First-principles data

S4 Sn2 Te2 Zr1 (space group P-3m1), -1.5% uniaxial strain along [11-20]
functional: HSE06
computed bandgap: 0.00 eV

PbCd5S4Se2 (space group P3m1)
functional: r2SCAN
cell volume per atom: 27.9 A^3/atom

As5P3 (space group P1), P1 order with 58% unlike pairs
functional: rVV10
ΔE relative to the P1 ordered structure (75% unlike pairs): -10.09 meV per atom

Rh2 Se6 Sr1 (space group P-31m)
functional: HSE06
E_f: -0.65 eV atom⁻¹

Pb1 Se3 Ti1 (space group Pm-3m)
functional: TPSS
cell volume per atom: 24.8 A^3/atom

Hf4 S6 Se4 Sn1 (space group P3m1), at 0.5 GPa
functional: HSE06+D3
cell volume per atom: 23.5 A^3/atom

scandium oxide (Sc2O3) (space group Pbca), +3.6% biaxial strain in the (100) plane, other dimensions held
functional: rigid-ion Morse (force field)
E(ε) − E(0): 38.34 meV per atom
mean in-plane stress (negative in compression): 13.22 GPa

alpha-O (space group C2/m), started as C2/m
functional: LDA
bulk modulus B0: 9 GPa
experiment: bulk modulus 3.6 GPa (at 8 K, from the isothermal compressibility)

Al3 As1 Ga1 P3 (space group R3m)
functional: PBEsol
c13: 43.61 GPa
c33: 160.7 GPa
c44: 40.25 GPa
VRH Poisson's ratio: 0.267
HV (empirical estimate): 6.864 GPa
longitudinal sound velocity vl (polycrystalline): 6.737 km/s

Bi1 O2 S3 Sb1 Sr2 (space group P1)
functional: MACE-MPA-0 (machine-learned potential)
cell volume per atom: 23.0 A^3/atom

Ca1 O2 Sr1 (space group P-3m1)
functional: MACE-MPA-0 (machine-learned potential)
lowest zone-center optical phonon frequency (negative if imaginary): 70.96 cm^-1

VNi (space group P4/mmm)
functional: HSE06
remark: doubtful: it includes the strain energy of another functional's geometry
E_f: -0.12 eV atom⁻¹

Cd1 O2 S12 Sn4 Sr4 Zn1 (space group P-4)
functional: r2SCAN
cell volume per atom: 25.6 A^3/atom

Sr2WO4 (space group I4/mmm)
functional: r2SCAN
E_f: -2.71 eV atom⁻¹

Tl1 Zr5 (space group Cmmm), +0.8% biaxial strain in the (010) plane
functional: PBEsol
mean density of states in a window of roughly ±0.2 eV centred on EF: 1.152 states/eV per atom
E(ε) − E(0): 0.948 meV per atom
mean in-plane stress (negative in compression): 0.871 GPa

Bi1 Hg1 Na1 Sr1 (space group F-43m), -3% biaxial strain in the (001) plane
functional: HSE03
computed minimum direct band gap: 0.451 eV